First-principles data

With PET-MAD-S 1.6 (machine-learned potential), we obtain for intermetallic LiPtIn$_{2}$ (Fm-3m) an incompressibility of 87 GPa.
With WC, we obtain for α-tin (Fd-3m) an incompressibility of 43 GPa. Experimentally, it has a bulk modulus of 43 GPa (diamond cubic (alpha)).
With PET-OMat-S (machine-learned potential), we obtain for intermetallic CaLiBi (P4/nmm) an incompressibility of 31 GPa.
With bond-order (force field), we obtain for Cd$_{6}$Se$_{5}$Te (R3) an incompressibility of 41 GPa.
With PET-OMat-S (machine-learned potential), we obtain for SiNbAlC (P-3m1) an incompressibility of 132 GPa.
Calculations on AlBNP (P3m1) with DFT (PBE) yield an incompressibility of 164 GPa.
With GFN1-xTB (tight binding), we obtain for WTiSSe3 (P3m1) an incompressibility of 53 GPa.
Calculations on cubic perovskite yttrium orthoaluminate (Pm-3m) with DFT (PBE) yield an incompressibility of 200 GPa. In experiments on YAlO3 (GdFeO3-type perovskite, Pnma), the bulk modulus is 192 GPa (isothermal, from high-pressure compression).
Calculations on strontium chromium molybdenum oxide (Sr$_{2}$CrMoO$_{8}$) (I-4m2) with MACE-MPA-0 (machine-learned potential) yield an incompressibility of 54 GPa.
With PET-OMAD-S+D3(BJ) (machine-learned potential), we obtain for Mg$_{5}$S$_{4}$Te (R3m) an incompressibility of 54 GPa.
Calculations on intermetallic Co$_{3}$Fe (C2/m) with EAM (force field) yield an incompressibility of 164 GPa.
Calculations on wurtzite cadmium telluride (P6$_{3}$mc) with Stillinger-Weber (force field) yield an incompressibility of 43 GPa. Experiment gives CdTe (F-43m) a bulk modulus of 43.7 GPa.